First-principles data

With r2SCAN meta-GGA, we obtain for Na3Ce2PaS6 (C2/m) a site moments (Ce) of 1.11 μB and a site moments (Pa) of 1.15 μB.
Calculations on SnCl<sub>2</sub>·2H<sub>2</sub>O (P2<sub>1</sub>/c) with r2SCAN+rVV10 yield a field gradient Vzz (Sn) of -17.5 ×10²¹ V/m² and a field gradient's asymmetry (Sn) of 0.36.
Calculations on CaCuPuSe<sub>3</sub> (Cmcm) with r2SCAN shifted to the HSE06 gap yield a calculated onset above band gap of 0.46 eV, an onset of direct absorption at 10 per μm of 2.12 eV, a direct absorption at 589 nm of 8.9 per μm and an efficiency of an ideal solar cell 0.5 μm thick by direct absorption of 17.9 %.
With r2SCAN+rVV10 shifted to the HSE06 gap, we obtain for Cs<sub>2</sub>Rb<sub>2</sub>HgP<sub>2</sub> (R-3m) a calculated onset above band gap of 0.80 eV, an onset of direct absorption at 10 per μm of 2.61 eV, a direct absorption at 589 nm of 0.41 per μm and an efficiency of an ideal solar cell 0.5 μm thick by direct absorption of 12.4 %.
Calculations on SrCo<sub>2</sub>(AsO<sub>4</sub>)<sub>2</sub> (R-3) with r2SCAN+U yield a formation energy of -1.8 eV/atom.
With r2SCAN meta-GGA, we obtain for Ir<sub>3</sub>Zn<sub>7</sub> (C2/m) a resistivity times mean free path along worst axis of 21.6 ×10⁻¹⁶ Ω m².
With r2SCAN meta-GGA, we obtain for SrPdPtGe<sub>2</sub> (I-4m2) a formation energy of -0.8 eV/atom.
Calculations on Zr<sub>2</sub>Pd<sub>3</sub>Ag (P4mm) with r2SCAN meta-GGA yield a permittivity at 633 nm (ε1) of 11 and a permittivity at 633 nm (ε2) of 11.
Calculations on Na<sub>2</sub>PdCr<sub>2</sub>O<sub>8</sub> (P-1) with r2SCAN+SOC yield a valence spin splitting of 0.00 meV, a valence spin splitting coefficient α of 0.00 eV Å, a conduction spin splitting of 0.00 meV and a conduction spin splitting coefficient α of 0.00 eV Å.
With r2SCAN meta-GGA, we obtain for Zn<sub>7</sub>P<sub>10</sub> (Fdd2) an electron density of states mass of 0.83 m_e, an effective density of conduction states at 300 K of 1.9e+19 per cm³, a distance to the next conduction band of 0.04 eV, a hole mass of 1.1 m_e, a hole density of states mass of 1.8 m_e and an effective density of valence states at 300 K of 5.8e+19 per cm³.
Calculations on KCuPO<sub>4</sub> (potassium copper phosphate) (Cmce) with r2SCAN+U yield a Neel temperature of 21 K, a mean field temperature of 107 K, a Curie Weiss temperature of -100 K, a magnon bandwidth of 57 meV, a fastest magnon speed of 29 km/s and a slowest magnon speed of 0.88 km/s.
With r2SCAN+rVV10 shifted to the HSE06 gap, we obtain for C<sub>15</sub>H<sub>30</sub>O<sub>4</sub> (P1) a refractive index at long wavelengths of 1.59, an electronic permittivity of 2.54, a refractive index at 589 nm of 1.61, a birefringence at long wavelengths of 0.016, a birefringence at 589 nm of 0.016 and a Abbe number of 74.
With r2SCAN meta-GGA, we obtain for Ca<sub>2</sub>Ir<sub>3</sub>ZnGe<sub>4</sub> (P-4m2) an electrons per atom (filled shells, Ir 5d) of 8.2, a band centre from the Fermi level (filled shells, Ir 5d) of -2.98 eV, an electrons per atom (filled shells, Zn 3d) of 9.9, a band centre from the Fermi level (filled shells, Zn 3d) of -7.79 eV, an electrons per atom (filled shells, Ge 4s) of 1.5 and a band centre from the Fermi level (filled shells, Ge 4s) of -9.38 eV.
With r2SCAN+rVV10, we obtain for C<sub>18</sub>H<sub>20</sub>N<sub>2</sub>NiO<sub>4</sub> (P-1) a volume of 9 Å³/atom. Experiment gives it a volume of 9.30 Å³/atom (293 K, diffraction).
With r2SCAN+rVV10, we obtain for Sr<sub>4</sub>Pt<sub>3</sub>Bi<sub>8</sub> (P-4m2) a states at the Fermi level of 0.53 per eV per atom.
Calculations on Cu<sub>4</sub>Au<sub>5</sub>In (P4/mmm) with r2SCAN meta-GGA yield an absorption of a small sphere in water (400 to 700 nm) of 25 μm²/μm³ and an absorption of a small sphere in water (700 to 1350 nm) of 1.4 μm²/μm³.
With HSE06 hybrid DFT, we obtain for CdC<sub>2</sub>H<sub>3</sub>PO<sub>3</sub>·H<sub>2</sub>O (Pmn2<sub>1</sub>) a calculated least direct gap of 5.49 eV and a calculated band gap with spin-orbit coupling of 5.47 eV.
With r2SCAN meta-GGA, we obtain for Ti<sub>3</sub>Cu<sub>4</sub> (I4/mmm) an electrons per atom (filled shells, Ti 3d) of 3.0, a band centre from the Fermi level (filled shells, Ti 3d) of -1.63 eV, an electrons per atom (filled shells, Cu 3d) of 9.7 and a band centre from the Fermi level (filled shells, Cu 3d) of -3.54 eV.
Calculations on PuO<sub>2</sub>(IO<sub>3</sub>)<sub>2</sub> (P2<sub>1</sub>/c) with r2SCAN+rVV10 shifted to the HSE06 gap yield an onset of direct absorption at 1 per μm of 3.20 eV, a calculated onset above band gap of 0.12 eV, an onset of direct absorption at 10 per μm of 4.55 eV, a direct absorption at 589 nm of 0.00 per μm and an efficiency of an ideal solar cell 0.5 μm thick by direct absorption of 2.0 %.
Calculations on Pd3Bi2Se (C2/c) with r2SCAN meta-GGA yield a states at the Fermi level per eV per atom of its element (Pd 4d) of 0.24, a states at the Fermi level per eV per atom of its element (Bi 6s) of 0.035, a states at the Fermi level per eV per atom of its element (Bi 6p) of 0.36 and a states at the Fermi level per eV per atom of its element (Se 4p) of 0.45.
Calculations on CaLa3Al8 (R3m) with r2SCAN meta-GGA yield a nearest neighbours (Al–Al) of 2.85 Å, a nearest neighbours (La–Al) of 3.34 Å and a nearest neighbours (Ca–Al) of 3.35 Å.
With r2SCAN meta-GGA, we obtain for CrRu2Ir5 (Fmm2) a calculated band gap of 0.0 eV.
Calculations on Y3Se4 (I4/mmm) with r2SCAN+rVV10 yield a formation energy of -2.1 eV/atom.
Calculations on Mg<sub>2</sub>RuSn (P6<sub>3</sub>/mmc) with r2SCAN meta-GGA yield a mean Bader basin volume (Mg) of 6.9 Å³, a mean Bader basin volume (Ru) of 35.5 Å³ and a mean Bader basin volume (Sn) of 28.0 Å³.